Simulation summary

formula; space group; case; experiment; functional; computed direct gap Eg,dir [eV]
SnSi2Ge3; Cm; +2% biaxial strain in the (001) plane; -; LC-ωPBE; 5.379
RbSr₂TaO₅; Immm; -; -; evGW0@r²SCAN; 5.515
CdIn₂SiN₄; I4̄2m; at a pressure of 10 GPa; -; GW (G0W0@HSE06); 2.564
Lu₃NbO₇; Cmcm; -; Lu3NbO7 (alloy, Fm-3m): band gap = 3.8 eV (absorption edge in optical transmission); r2SCAN; 3.175